{"formula": "B1 Li2 N1 Ni1", "sg": "Cmcm, orthorhombic", "xc": "GGA-PBE", "magnetic moment [μB/atom]": 0.00}
{"formula": "Br6 Cs2 Nb1 V1", "sg": "P-3m1, trigonal", "xc": "r2SCAN+rVV10", "density [g/cm³]": 4.60, "cohesive energy [eV/atom]": 3.69}
{"formula": "C2SbH7", "sg": "Pmn21", "xc": "r2SCAN+D4", "formation energy [eV/atom]": -0.04}
{"formula": "Ni1 P2 Pd1 Sc2", "sg": "Pmn21, orthorhombic", "xc": "r²SCAN", "density [g/cm³]": 5.91, "energy above competing phases [meV/atom]": 29, "cohesive energy [eV/atom]": 5.21, "states at Fermi level [per eV per atom]": 0.034}
{"formula": "Gd2 S4 Y1", "sg": "P4/mmm, tetragonal", "xc": "r²SCAN", "density [g/cm³]": 5.23, "energy above competing phases [meV/atom]": 99, "cohesive energy [eV/atom]": 5.69, "states at Fermi level [per eV per atom]": 0.24}
{"formula": "Fe3 Na4 O7", "sg": "C2, monoclinic", "xc": "r2SCAN+U", "density [g/cm³]": 3.01, "states at Fermi level [per eV per atom]": 0.446}
{"formula": "CaNi3ZnAl", "sg": "P2/m", "xc": "r²SCAN", "formation energy [eV/atom]": -0.34}
{"formula": "In4 La3 Pt2 U2", "sg": "Pbam, orthorhombic", "xc": "r²SCAN", "density [g/cm³]": 9.81, "energy above competing phases [meV/atom]": 60, "cohesive energy [eV/atom]": 4.70, "states at Fermi level [per eV per atom]": 0.72}
{"formula": "I1 Lu1 Te1", "sg": "R3m, rhombohedral", "xc": "r2SCAN+rVV10", "magnetic moment [μB/atom]": 0.00}
{"formula": "Li2FeBO4", "sg": "Pc", "xc": "r2SCAN+U", "density [g/cm³]": 3.29, "energy above competing phases [meV/atom]": 40}
{"formula": "Fe6 Ge6 Y1", "sg": "P6/mmm, hexagonal", "xc": "r²SCAN", "largest atomic moment [μB]": 2.56, "magnetisation [T]": 0.00, "size of the spin polarisation at Fermi level [%]": 0.0, "lead of parallel spins over the best other order [meV per magnetic atom]": -19, "lab value": "Fe6 Ge6 Y1 (Cmcm): ordered moment 1.88 μB (for Fe, 2 K, neutron powder diffraction)"}
{"formula": "Ba1 K1 O6 Sb2", "sg": "Fm-3m, cubic", "xc": "r²SCAN", "formation energy [eV/atom]": -1.97}